Calculated properties

Within sX-LDA, TaFeIrZn (space group F-43m, No. 216) (remark: doubtful) is found to have a calculated smallest direct gap of 0.938 eV.
AsTe (space group I4/mmm) was studied in r²SCAN-L, where its density of states within about 0.2 eV of the Fermi level equals 0.371 states/eV per atom and its mean Fermi velocity equals 11.55 10⁵ m/s.
RbLaTl2I6 (space group R3) was studied in WC, where its calculated smallest direct gap equals 2.762 eV.
ZrTiFeAl3 (space group R3m) was studied in PET-OMat-S (machine-learned potential), where its formation energy equals -0.42 eV per atom.
Within GFN1-xTB (tight binding), B5P3AsSb (space group R3m) is found to have a transverse speed of sound in a polycrystal of 5.208 km/s and an elastic Debye temperature of 726.2 K.
InSbO3 (space group R3m) was studied in MACE-MPA-0 (machine-learned potential), where its lowest optical phonon at the zone centre (negative if imaginary) equals 112.3 cm⁻¹.
AlB2N3 (space group Imm2) was studied in DFT-r2SCAN, where its volume equals 7.3 Å³ per atom.
Cd4SSe2Te (space group Pmm2, No. 25) was studied in DFT (LDA), where its calculated smallest direct gap equals 0.327 eV.
Zr3HfCN3 (space group Amm2, No. 38) was studied in DFT-PBEsol, where its formation energy equals -1.71 eV per atom.
Ba2Sc2O5 (space group P4/mmm, No. 123) was studied in r²SCAN+D3(BJ), where its formation energy equals -3.46 eV per atom.
CuGePAs (space group R3m) was studied in DFT-HSE06, where its density of states within about 0.2 eV of the Fermi level equals 0.263 states/eV per atom and its mean Fermi velocity equals 6.820 10⁵ m/s.
Within DFT-PBEsol, MgSn3S2Se2 (space group R3m) is found to have a lowest optical phonon at the zone centre (negative if imaginary) of 46.28 cm⁻¹.
Mo4Pd (space group Fmmm) was studied in DFT-r2SCAN, where its volume equals 15.4 Å³ per atom.
body-centered cubic K (+1% biaxial strain in the (001) plane) was studied in HISS, where its calculated band gap equals 0.00 eV. When unstrained K (Im-3m) is measured, the band gap is 0 eV (a metal, no gap).
Within PET-OMat-S (machine-learned potential), Mg3Cd3Pt4Au2 (space group I4/mmm) is found to have a transverse speed of sound in a polycrystal of 1.769 km/s and an elastic Debye temperature of 228.3 K.
Within MACE-MPA-0 (machine-learned potential), TiTaCr4 (space group F-43m, No. 216) (-1% biaxial strain in the (110) plane) is found to have an energy relative to the unstrained cell of 2.330 meV/atom and a mean in-plane stress, positive in tension of -2.737 GPa.
Within MACE-MPA-0 (machine-learned potential), TeSe3O12 (space group P2, No. 3) is found to have a formation energy of -0.51 eV per atom.
Within DFT-PBEsol, Ba3Hf2ZrO9 (space group Cmmm, No. 65) is found to have a static dielectric constant of 54.7.
Within DFT-r2SCAN, Ta3Rh (space group Pm-3n, No. 223) is found to have a Poisson's ratio (Hill average) of 0.290, a longitudinal speed of sound in a polycrystal of 4.997 km/s, a transverse speed of sound in a polycrystal of 2.720 km/s and an elastic Debye temperature of 351.2 K.
Within DFT-r2SCAN, Sn11C (space group P3m1, No. 156) (remark: without LO-TO splitting) is found to have a highest zone-center phonon frequency of 514 cm⁻¹.
In6P3As2Sb (space group Pmm2) was studied in r²SCAN+D3(BJ), where its formation energy equals -0.31 eV per atom.
BaRhGa3 (space group I4mm, No. 107) was studied in MACE-MPA-0 (machine-learned potential), where its shear modulus (Hill average) equals 21.96 GPa, its Young's modulus (Hill average) equals 56.90 GPa, its elastic constant C11 equals 60.99 GPa, its elastic constant C12 equals 24.98 GPa, its elastic constant C13 equals 43.60 GPa and its elastic constant C33 equals 100.2 GPa.
Within DFT-HSE06, YCd2SbO6 (space group R3, No. 146) (on the lattice of YCd2BiO6) is found to have a calculated smallest direct gap of 3.225 eV.
ZrTiNi6 (space group Cmmm) was studied in DFT-PBEsol (remark: without LO-TO splitting), where its highest zone-center phonon frequency equals 266 cm⁻¹.
Within DFT-HSE06, K6O2S (space group P-31m, No. 162) is found to have a volume of 30.8 Å³ per atom.
Within DFT (LDA), Ti2ZrNi (space group P4/mmm, No. 123) (on the lattice of Ti2NbNi) is found to have a density of states within about 0.2 eV of the Fermi level of 0.997 states/eV per atom and a mean Fermi velocity of 2.891 10⁵ m/s.
IrPd (space group P-6m2) was studied in DFT-PBEsol, where its resistivity at 300 K equals 20.2 μΩ cm.
WMo3Se8 (space group P-6m2, No. 187) was studied in rVV10, where its volume equals 21.3 Å³ per atom.
Within DFT-r2SCAN, MoPt3Al2 (space group P4/mmm, No. 123) is found to have a density of states within about 0.2 eV of the Fermi level of 0.465 states/eV per atom.
Within DFT-PBEsol, HfTiAu2 (space group P4mm, No. 99) (-1.5% biaxial strain in the (001) plane) is found to have a density of states within about 0.2 eV of the Fermi level of 0.511 states/eV per atom, a mean Fermi velocity of 4.462 10⁵ m/s, an energy relative to the unstrained cell of 4.880 meV/atom and a mean in-plane stress, positive in tension of -2.951 GPa.
La4In3Ga (space group R-3m, No. 166) was studied in DFT-PBEsol, where its elastic constant C33 equals 113.4 GPa, its elastic constant C44 equals 20.38 GPa, its Poisson's ratio (Hill average) equals 0.320, its longitudinal speed of sound in a polycrystal equals 3.478 km/s, its transverse speed of sound in a polycrystal equals 1.790 km/s and its elastic Debye temperature equals 195.3 K.
Within r²SCAN+D4, CaAl2Te2Se2 (space group Pnc2) (on the lattice of SrAl2Te2Se2) is found to have a calculated smallest direct gap of 2.529 eV.